First-principles data

| Formula | Symmetry | System | Method | Computed lowest direct bandgap [eV] | observed |
|---|---|---|---|---|---|
| In3Al2N2P3 | R3m | (11-20) surface, 7.6 Å film | optB88-vdW | 0.903 | - |
| AlAuS₂ | C2/c, monoclinic | (001) face, 5.8 Å film | HSE12s | 3.059 | - |
| beryllium diphosphide (BeP₂) | P4₁2₁2, tetragonal | (001) face, 17.0 Å film | HSEsol | 2.218 | - |
| Na4HgP2 | R-3m | (11-20) surface, 9.9 Å film | revTPSS | 1.038 | - |
| PtSn₄S₅Se₅ | Cm, monoclinic | - | HSE06+D3(BJ) | 1.528 | - |
| K2TlVSe4 | I-42m | (001) surface, 15.3 Å film | r²SCAN | 1.200 | - |
| IrAsTe | Pca2₁, orthorhombic | - | HSE06 | 1.933 | - |
| 3R-CuScO₂ | - | (112̄0) face, 8.0 Å film | HSE06 | 3.540 | bulk CuScO2 (3-layer polytype, R-3m): optical gap 3.88 eV (powder, UV-vis absorption spectra) |
| Sn₂Ge₃SeTe₄ | Imm2, orthorhombic | - | HSE06 | 0.321 | - |
| cadmium telluride (CdTe) | P4₂/mnm, tetragonal | (100) face, 11.9 Å film | HSE12+SOC | 2.139 | bulk CdTe (F-43m): band gap 1.5 eV (bulk) |
| calcium chloride (CaCl₂) | - | (101) thin film, about 14 Å thick, with F for the outermost Cl | PBEsol | 4.790 | - |
| Zn₅MgO₆ | C2/m, monoclinic | (100) face, 19.1 Å film | HSE06 | 2.722 | - |
| Mg2CdZnS4 | Cm | (010) surface, 4.0 Å film | PBEsol | 3.095 | - |
| AlGa₃PAs₃ | P3m1, trigonal | (112̄0) face, 5.9 Å film | HSE06 | 1.576 | - |
| Al₄GaN₂P₃ | I4̄m2, tetragonal | (100) face, 7.2 Å film | r²SCAN+D3(BJ) | 0.861 | - |
| Bi₂Mg₂Sr | C2/m, monoclinic | - | HISS | 0.790 | - |